Simulation summary

r2SCAN run on Hg2NaAlAs2 [Ibam] finished: volume = 24.7 Å³ per atom
PBEsol run on Ta2NbVO10 [Pmm2] finished: volume = 11.9 Å³ per atom
PBEsol run on BaGa2H2 [P-3m1], -1.5% uniaxial strain along [0001] finished: volume = 16.7 Å³ per atom [expt.: unstrained BaGa2H2 (P-3m1): volume 17.40 Å³/atom (diffraction)]
PBEsol run on RuWCN [P-6m2], at 6 GPa finished: volume = 9.8 Å³ per atom
PBEsol run on rhombohedral GeBiSbTe4 [R3m, No. 160], biaxial ε∥ = +1%, (0001) plane finished: volume = 30.0 Å³ per atom
SevenNet-l3i5 (machine-learned potential) run on tetragonal TiMoN [I4_1md, No. 109], biaxial ε∥ = -0.8%, (001) plane finished: volume = 12.1 Å³ per atom
PBEsol run on monoclinic K4AgAlSn2 [C2/m, No. 12] finished: volume = 34.4 Å³ per atom
SevenNet-l3i5 (machine-learned potential) run on hexagonal Fe6GaSn [P-6m2, No. 187] finished: volume = 13.1 Å³ per atom